Computed values

At the LDA+SOC level, monoclinic PtAgF4 (C2/m, #12) shows an electronic density of states near the Fermi level (within about 0.2 eV) of 0.815 states/eV per atom.
At the r²SCAN+D3(BJ) level, Ag2TeCl6 (R3) (R3 order with 33% unlike pairs) shows a formation enthalpy of -0.6 eV/atom.
At the r²SCAN+D3(BJ) level, bcc argon shows a volume per atom of 38 Å³ per atom.
According to r2SCAN, cubic Pt2Zn (Fd-3m, #227) has a formation enthalpy of 0.0 eV/atom.
According to HSE12s, VTe (Cmcm) (+1% biaxial strain in the (001) plane) has a calculated band-gap energy of 0.5 eV.
As measured, unstrained In2O3 (Ia-3) has a band gap of 2.8 eV (indirect). At the HSE06 level, monoclinic In2O3 (indium sesquioxide) (C2/m, #12) ((001) in-plane biaxial strain of +3%) shows a calculated band-gap energy of 2.1 eV.
According to SCAN, tetragonal Mo2N (dimolybdenum nitride) (I41/amd, #141) has an electronic density of states near the Fermi level (within about 0.2 eV) of 0.654 states/eV per atom.
At the MACE-MPA-0 (machine-learned potential) level, Pb2Sn2SeS3 (Cmmm) (+0.5% uniaxial strain along [001]) shows a volume per atom of 27 Å³ per atom.
According to PET-OMat-S (machine-learned potential), CuV2O6 (P-1) (-0.8% biaxial strain in the (001) plane) has a ΔE vs. the undeformed cell of 0.511 meV per atom and a mean in-plane stress (negative in compression) of -0.771 GPa.
According to r2SCAN, trigonal ordered In0.5Ga0.5P0.25Sb0.75 (P3m1, #156) ((0001) in-plane biaxial strain of -2.4%) has a lattice parameter a of 4.256 Å, a unit-cell parameter c of 14.62 Å, a ρ of 5.539 g/cm3, a mean nearest-neighbor separation of 2.624 Å, a shortest P nearest-neighbour distance of 2.543 Å and a distance from phosphorus to the furthest atom in its first coordination sphere of 2.554 Å.
According to SevenNet-0 (machine-learned potential), cubic LiMg2La (Fm-3m, #225) has a vL (polycrystal) of 3.674 km/s, an aggregate shear-wave velocity VS of 1.623 km/s and a Debye temperature from elastic constants of 181.9 K.
At the mBEEF level, tetragonal Li3NiO2 (P42/mnm, #136) shows a volume per atom of 11 Å³ per atom.
According to WC, tetragonal Pb3Sc2O6 (I4/mmm, #139) has a conduction-band effective mass of 0.39 m0.
According to r2SCAN, chalcopyrite AuInSe2 has a softest optical mode frequency at q = 0 (negative if unstable) of -27.36 cm-1.
At the r2SCAN level, trigonal FrKNaSb (P-3m1, #164) shows a c13 of 7.26 GPa, a c33 of 10.76 GPa, a c44 of 7.89 GPa, a Voigt-Reuss-Hill Poisson ratio ν_VRH of 0.227, a vL (polycrystal) of 2.334 km/s and an aggregate shear-wave velocity VS of 1.387 km/s.
According to PBE, Sc3Ni2Si3 (Cmcm) has a formation enthalpy of -0.9 eV/atom.
At the GW (G0W0@r²SCAN) level, Hf3TiO8 (Cmmm) shows a calculated smallest valence-to-conduction band gap at the same k-point of 3.206 eV.
At the r2SCAN level, cubic ZnNi3O4 (Pm-3n, #223) shows a ρ of 6.827 g/cm3, a mean nearest-neighbor separation of 1.925 Å, a lattice parameter a of 5.296 Å and a ⟨dNN⟩ (Zn site, 8-fold coordination) of 2.293 Å.
At the r2SCAN level, hexagonal Zr2FeSi3 (P63/mmc, #194) (remark: without LO-TO splitting) shows an ω_max(Γ) of 427 cm-1.
According to r2SCAN, W2V2STe7 (P3m1) has a total magnetic moment per atom of 0.2 μB per atom.
According to r²SCAN+D3(BJ), triclinic Sb6SeS5 (P1, #1) has a lattice parameter a of 5.590 Å, a b-axis lattice constant of 7.522 Å, a unit-cell parameter c of 8.618 Å, a ρ of 4.933 g/cm3, a mean nearest-neighbor separation of 2.529 Å and a shortest Se nearest-neighbour distance of 2.646 Å.
According to SOGGA11, trigonal CrVMoN3 (P3m1, #156) (remark: doubtful) has an electronic density of states near the Fermi level (within about 0.2 eV) of 0.640 states/eV per atom, a spin polarization near the Fermi level of -6.25 % and a largest local spin magnetic moment μ_spin of 2.093 μ_B.
According to PBEsol, a sheet of FeCoPI (+2% biaxial strain in its plane) (remark: doubtful) has a ΔE vs. the undeformed cell of 7.444 meV per atom and an average in-plane stress (tensile positive) of 1.798 N/m.
At the MS-PBEl level, tetragonal Y2Co5As2 (P4/mmm, #123) (at the lattice parameters of Y2Co5P2) shows a total magnetic moment per atom of 0.1 μB per atom.
At the r2SCAN level, monoclinic NaGaCr2O8 (C2/m, #12) ((100) in-plane biaxial strain of +3.6%) shows a conduction-band effective mass of 2.42 m0.
According to LDA, monoclinic CO2 (carbon dioxide) (C2/c, #15) (remark: doubtful) has an orientationally averaged effective hole mass (harmonic average) of 2.638 m0.
At the PBEsol level, a nanosheet of NbS2 (niobium(IV) sulfide) (remark: without LO-TO splitting) shows an ω_max(Γ) of 405 cm-1.
According to r2SCAN, tetragonal Pb3Ti2O5F4 (I4/mmm, #139) has a conduction-band effective mass of 0.67 m0.
According to HSE06, NaBaVF6 (P312) has a calculated band-gap energy of 3.7 eV.
Experiment gives CuMnO2 (P-1) a = 5.575, b = 2.88, c = 5.893 Å (triclinic distorted delafossite, C-1 setting, 2 K, neutron powder diffraction, on the paper's own axes). Experiment gives CuMnO2 (crednerite, C2/m) a density of 5380 kg/m³. According to r2SCAN, CuMnO2 (P-1) has a lattice parameter a of 2.878 Å, a b-axis lattice constant of 3.130 Å, a unit-cell parameter c of 5.885 Å, a ρ of 5.446 g/cm3, a mean nearest-neighbor separation of 1.855 Å and a shortest Cu nearest-neighbour distance of 1.832 Å.
At the r2SCAN level, cubic BaNbO3 (Pm-3m, #221) (at 12 gigapascals) shows an electronic density of states near the Fermi level (within about 0.2 eV) of 0.232 states/eV per atom, an arithmetic mean of the Voigt and Reuss shear moduli of 116.8 GPa, a Young's modulus (Voigt–Reuss–Hill average) of 300.9 GPa, a c11 of 448.2 GPa, a c12 of 131.4 GPa and a c44 of 95.05 GPa.
At the PBEsol level, tetragonal Pb3MgS4 (P4/mmm, #123) (remark: doubtful: the gap is so narrow that the bands may be crossed or inverted) shows a calculated band-gap energy of 0.1 eV.